DFT results

Zr8Co3Ni in P422 by EAM (force field) → compression modulus 128 GPa
Mo₂SSe₂Te in R3m, -1.2% biaxial strain in the (0001) plane by MACE-MPA-0+D3(BJ) (machine-learned potential) → atomic volume 19.9 Å³ per atom
AgIr₂Ru in P3m1 by MS2 (remark: doubtful: it includes the strain energy of another functional's geometry) → ΔEf 0.24 eV atom⁻¹
ZnMgO₂ in P4/mmm by hybrid DFT (HSE06) → computed band gap Eg 3.33 eV; vs experiment: Mg0.5Zn0.5O (alloy): band gap 4.5 eV (film, metastable solid solution)
Hf3Pd2Zn in P4mm by DFT-PBEsol → ΔEf -0.50 eV atom⁻¹
Mo₂SiGe in Cmmm by r2SCAN-L → average DOS within approximately ±0.2 eV of the Fermi level 0.860 states/eV per atom, mean magnitude of the group velocity on the Fermi surface 5.008 10⁵ m/s
Ga₂ZnSiP₄ in I4̄2m by hybrid DFT (HSE06) → atomic volume 19.7 Å³ per atom
Lu₂C₃N₆ in R32 by DFT-PBEsol → atomic volume 15.0 Å³ per atom; vs experiment: volume 15.16 Å³/atom (293 K, diffraction)
Mg2NaInSe4 in Cm by PET-MAD-S 1.6 (machine-learned potential) (remark: without LO-TO splitting) → highest-frequency Γ mode without LO–TO splitting 302 1/cm
AuRbCsSb in P2₁/m by DFT-PBEsol (remark: doubtful) → mean clamped-ion dielectric constant 7.501, isotropically averaged refractive index n(λ → ∞) 2.739
Sn₂Ru₂LaSc in P4mm by DFT (r2SCAN) → ΔEf -0.58 eV atom⁻¹
Cu3Au-type SnPd₃, +3.6% biaxial strain in the (001) plane by DFT (r2SCAN) → atomic volume 16.5 Å³ per atom; vs experiment: unstrained SnPd3 (Pm-3m): volume 15.61 Å³/atom (diffraction)
InPd₃ in Pm3̄m by DFT (r2SCAN) → ρ 11.27 g/cm^3, average nearest-neighbour interatomic distance 2.828 Å, lattice constant a 3.999 Å, Pd-site bond length averaged over the 12 nearest neighbours 2.828 Å
CdMg₃O₄ in P6̄m2 by DFT-PBEsol → static k value 11.4
ZnLiRbTe₂ in P3m1 by DFT (r2SCAN) → conduction-band effective mass 0.16 m_e
AlIn₃As₂Sb₂ in Pmm2, +3% uniaxial strain along [010] by GAM → total energy per atom referenced to zero strain 5.471 meV/atom, uniaxial stress (tension positive) 1.780 GPa
Ga₂NiRh₃ in P3̄m1 by PET-OMat-S (machine-learned potential) → atomic volume 13.5 Å³ per atom
In2Al5P3Bi4 in R3m by DFT (LDA) → atomic volume 27.5 Å³ per atom
Ga₂ZnHf in P4/mmm by DFT (r2SCAN) → ρ(300 K) 8.4 μΩ cm
Pt5Au in P4/mmm, +2.4% biaxial strain in the (001) plane by DFT-PBEsol (remark: without LO-TO splitting) → highest-frequency Γ mode without LO–TO splitting 190 1/cm
D03 triiron aluminide, +1.2% biaxial strain in the (111) plane by PET-OMat-S (machine-learned potential) (remark: without LO-TO splitting) → highest-frequency Γ mode without LO–TO splitting 354 1/cm
HgPb₃Te₄ in Cmmm by GFN1-xTB (tight binding) (remark: without LO-TO splitting) → highest-frequency Γ mode without LO–TO splitting 161 1/cm
CuAg₂SiTe₄ in I4̄2m by DFT (r2SCAN) → average DOS within approximately ±0.2 eV of the Fermi level 0.503 states/eV per atom
Fr₂SbIBr₄ in I4mm by PET-MAD-S 1.6 (machine-learned potential) → compression modulus 12 GPa
AuCrSc₂C in P4/mmm, at 4 GPa by DFT (r2SCAN) → average DOS within approximately ±0.2 eV of the Fermi level 0.391 states/eV per atom, electron spin polarization in an energy window around EF 26.84 %
Zn₄HgS₄Se in R3m by PET-OMAD-S (machine-learned potential) → c44 18.72 GPa, polycrystalline Poisson's ratio ν (Hill average) 0.337, polycrystalline longitudinal sound velocity 4.358 km/s, polycrystalline transverse sound velocity 2.163 km/s, ΘD (elastic) 262.4 K
Li₂MgSiSe₄ in Pmn2₁ by hybrid DFT (HSE06) → atomic volume 23.6 Å³ per atom
RhNiMo₂ in Pmm2, on the lattice of Mo2IrRh by DFT-PBEsol → e-ph coupling constant 0.438, mean free path of electrons at 300 K 4.687 nm
BaPtZnIn in R3m by BLYP → average DOS within approximately ±0.2 eV of the Fermi level 0.462 states/eV per atom, mean magnitude of the group velocity on the Fermi surface 5.101 10⁵ m/s
Mg₂Cu₂Sr₃P₄ in P3̄m1 by hybrid DFT (HSE06) → ΔEf -1.00 eV atom⁻¹
TiNi in Pnma by hybrid DFT (HSE06) → computed band gap Eg 0.00 eV; vs experiment: TiNi (phase not stated): band gap 0 eV (metallic, no gap)
In₂NaI₃ in Immm by DFT-PBEsol → static k value 17.3